NbMoCo6 (P4/mmm) / DFT-PBE / density of states within about 0.2 eV of the Fermi energy 0.921 states/eV per atom / spin polarization P close to the Fermi level 8.31 % / highest spin magnetic moment among all atomic sites 0.285 Bohr magnetons
rhombohedral V3BiSb (R-3m, rhombohedral), +1% biaxial strain in the (0001) plane / DFT (LDA) / density of states within about 0.2 eV of the Fermi energy 1.130 states/eV per atom
orthorhombic ordered In0.5Ga0.5P0.5Sb0.5 (P222_1, orthorhombic), on the lattice of InGaAsSb / DFT-PBE / calculated energy band gap 0.00 eV
orthorhombic IrNiSi2 (Pmn2_1, orthorhombic) / WC (remark: doubtful: it includes the strain energy of another functional's geometry) / enthalpy of formation -0.66 eV per atom
rhombohedral NiTiO3 (nickel titanium trioxide) (R3c, rhombohedral), +2% biaxial strain in the (0001) plane / PET-OMat-S (machine-learned potential) / E_strained − E_unstrained 8.379 meV atom⁻¹ / direction-averaged in-plane stress σ_ip (positive for tension) 6.303 GPa
orthorhombic TaMoIrCo5 (Amm2, orthorhombic), +3% biaxial strain in the (001) plane / SevenNet-0 (machine-learned potential) / volume per atom 12.7 Å3/atom
CdI2 (cadmium diiodide), 2D sheet / DFT-PBEsol / electron affinity 3.83 eV
orthorhombic NbW2RuO8 (Cmmm, orthorhombic) / DFT-PBE (remark: doubtful) / density of states within about 0.4 eV of the Fermi energy 0.330 states/eV per atom
rhombohedral ordered Ba0.5Ca0.5FCl (R-3m, rhombohedral) / DFT-PBE / calculated energy band gap 3.26 eV
orthorhombic HfO2 (hafnium(IV) oxide) (Pca2_1, orthorhombic), +2% uniaxial strain along [100] / CHGNet 0.3.0+D3(BJ) (machine-learned potential) / volume per atom 11.2 Å3/atom; vs lab value: unstrained HfO2 (P21/c): volume 11.53 Å³/atom (diffraction)
hexagonal HfW5N6 (P-6m2, hexagonal) / PET-OMat-S (machine-learned potential) / enthalpy of formation -0.28 eV per atom
Li2Sr6SbAsO12 (R-3), +1.6% biaxial strain in the (11-20) plane, other dimensions held / r²SCAN+SOC / electron effective mass 0.44 m0
orthorhombic Ag2GeO3 (silver metagermanate) (Cmc2_1, orthorhombic) / MACE-MPA-0 (machine-learned potential) / volume per atom 15.0 Å3/atom
4H-carborundum, -2.4% biaxial strain in the (0001) plane / DFT-PBEsol / electron effective mass 0.34 m0; vs lab value: unstrained SiC (4H, P63mc): electron mass 0.36 m_e (300 K)
hexagonal InAlTe3 (P6_3/mmc, hexagonal), at 4 GPa / DFT-PBE / length of lattice vector a 4.471 Å / lattice parameter c 17.21 Å / density 5.846 g/cm³ / average nearest-neighbour interatomic distance 2.740 Å / minimum distance from Al to its nearest neighbors 2.582 Å / longest Al–neighbour distance in the first coordination sphere 2.767 Å
cubic ZrCoBi (F-43m, cubic), -1.5% uniaxial strain along [110] / PET-OMAD-S (machine-learned potential) / volume per atom 19.2 Å3/atom